Simulation summary

Co1 Ir1 Ta4 (space group P4/mcc, no. 124)
functional: r²SCAN
atomic volume: 16 Å³ per atom

TiTe2 (titanium ditelluride) (space group P6_3mc, no. 186), 2D form, 2L
functional: HSE12s+SOC
remark: doubtful: the result may have an error that comes from the set-up or the analysis
WF: 4.8 eV
experimental value: TiTe2 (1T-CdI2 type, P-3m1): work function = 5.5 eV ((001) face, very-low-energy electron diffraction)

Ag1 Ba2 In4 Zn3 (space group P-4m2, no. 115), neutral Ba_In center (site 2 of 3), vs. pure elements, 30 atoms/cell
functional: r²SCAN
remark: doubtful
energy of formation: 1.0 eV

O6 Rh1 Sr3 Y1 (space group R-3c, no. 167), Mn_Rh center, site fraction 1/4
functional: TASK
total spin moment per cell: 4 μB
largest local magnetic moment (spin contribution): 3.804 μB

Bi2 Po2 S1 (space group R-3m, no. 166), 2D form, layer count 1
functional: rev-vdW-DF2
E_f: -0.2 eV/atom

Al3 Cu8 (space group C2/m, no. 12), (1 0 0) slab, 8.0-Å-thick slab
functional: r²SCAN
average nearest-neighbour interatomic distance: 2.502 Å
separation of the film's two opposite outermost atomic planes: 7.234 Å
minimum distance between any two atoms: 2.440 Å

Mg2 Sc2 Zr1 (space group Fmmm, no. 69)
functional: mBEEF
D(E) averaged from about 0.4 eV below to about 0.4 eV above E_F: 0.828 states/eV per atom

zinc-blende beryllium selenide (space group F-43m, no. 216), Ru_Be center, site fraction 1/27
functional: r²SCAN
computed largest spacing between adjacent energy levels near the Fermi level: 0.619 eV
computed energy separation between the highest filled and lowest empty states: 0.000 eV
experimental value: undoped BeSe (F-43m): band gap = 4.2 eV

Ba1 Cu1 Pd1 Sb2 (space group P4/nmm, no. 129), (1 0 0) slab, 7.0-Å-thick slab
functional: GGA-PBEsol
WF: 4.0 eV

Cd2 S3 Se1 Zn2 (space group R3m, no. 160), (11-20) slab, 8.0-Å-thick slab
functional: DFT-LDA
remark: doubtful: it includes the strain energy of another functional's geometry
surface energy γ: 0.6 J m⁻²

InGaTe2 (space group P3m1)
functional: rev-vdW-DF2
atomic volume: 33 Å³ per atom

Mo4 S1 Se3 Te4 (space group P1, no. 1), neutral Vac_Mo center (next to 2 S, 2 Se and 2 Te), 24-site supercell
functional: HSE
computed largest spacing between adjacent energy levels near the Fermi level: 0.430 eV
computed energy separation between the highest filled and lowest empty states: 0.430 eV

CuP2 (copper diphosphide) (space group P2_1/c, no. 14), neutral H_i center, 24-atom simulation cell, Cu-rich chemical potentials
functional: DFT-LDA
energy of formation: 1.0 eV

ordered Ga0.875Al0.125As (space group Fmm2, no. 42), Fe_Ga center (site 1 of 3), site fraction 1/21
functional: GGA-PBEsol
remark: doubtful: the moment doesn't fit the electron count, so bands are partly filled on this k-mesh
total spin moment per cell: 4 μB
largest local magnetic moment (spin contribution): 2.976 μB

YScIr (space group Pnma)
functional: PET-OMAD-S (machine-learned potential)
remark: doubtful: it relaxed to a cell whose proportions differ from the given one's by over 8%
E_f: -0.8 eV/atom

Cu2 Fe1 Rh1 (space group I-4m2, no. 119)
functional: HSE
remark: doubtful: it includes the strain energy of another functional's geometry
E_f: -0.1 eV/atom

Mg1 Mn2 Te4 (space group I4_1/amd, no. 141), neutral Vac_Mn center, vs. pure elements, 28 atoms/cell
functional: GGA-PBEsol
energy of formation: 0.9 eV

ScNbAs (space group P4/nmm)
functional: GGA-PBEsol
D(E) averaged from about 0.4 eV below to about 0.4 eV above E_F: 0.633 states/eV per atom

SrPdIn2Ga2 (space group Cmc21)
functional: SOGGA11
D(E) averaged from about 0.4 eV below to about 0.4 eV above E_F: 0.429 states/eV per atom
ΔE_mix vs. Cmcm SrPdIn4 and Cmcm SrPdGa4: 29.55 meV atom⁻¹

S1 Se4 Sn6 (space group C2, no. 5)
functional: PET-OMAD-S (machine-learned potential)
E_f: -0.3 eV/atom

Ag1 Al3 Ni2 (space group P3m1, no. 156), (11-20) slab, 4.2-Å-thick slab
functional: GAM
remark: doubtful: it includes the strain energy of another functional's geometry
surface energy γ: 1.9 J m⁻²

Ag3 Al4 Ni5 Ti4 (space group P-43m, no. 215)
functional: r²SCAN
remark: doubtful
ΔE_mix vs. Fm-3m TiAg2Al and Fm-3m TiNi2Al: 61.81 meV atom⁻¹

Cd3 Se1 Te2 (space group Cc, no. 9), (0 1 0) slab, 20.2-Å-thick slab
functional: HISS
remark: doubtful: it includes the strain energy of another functional's geometry
surface energy γ: 0.3 J m⁻²

La3 P1 Se2 (space group Immm, no. 71), (0 0 1) slab, 12.8-Å-thick slab
functional: HSE
computed energy band gap: 0.0 eV